Simulation summary

Formula  Symmetry  Case  measured  Theory  Remark  Result
B2 NiMn  Pm-3m  +1% biaxial strain in the (001) plane  -  PBEsol+DMFT  -  largest long-lived d-shell local moment in the paramagnetic state 3.530 μB; largest instantaneous d-shell moment m_inst 3.682 μB
γ-MoC  P-6m2  -  MoC (phase not stated): Debye temperature 620 K  LDA  -  θD from the mean sound velocity 835.2 K
Au3Ag4Cu2Sb3  P3m1  -  -  PBEsol  doubtful  density of states within about 0.4 eV of the Fermi energy 0.315 states/eV per atom
La2Ru2CPb2  C2/m  at 1 GPa  -  PET-OMat-S (machine-learned potential)  -  volume 22.9 Å3/atom
hexagonal La₂O₂S  -  -  volume 19.70 Å³/atom (diffraction)  optB86b-vdW  -  volume 19.6 Å3/atom
VPd7  I4/mmm  +3% biaxial strain in the (110) plane  -  LAK  doubtful: the average over energy may be far from the value at the Fermi level itself, and can even change the other way  density of states within about 0.2 eV of the Fermi energy 0.891 states/eV per atom
cubic perovskite RbTaO₃  -  -  -  rev-vdW-DF2  -  me* 0.39 m0
W₃VCrN₅  R3m, rhombohedral  under 4.5 GPa pressure  -  HSE12s  not the ground state  calculated energy band gap 0.00 eV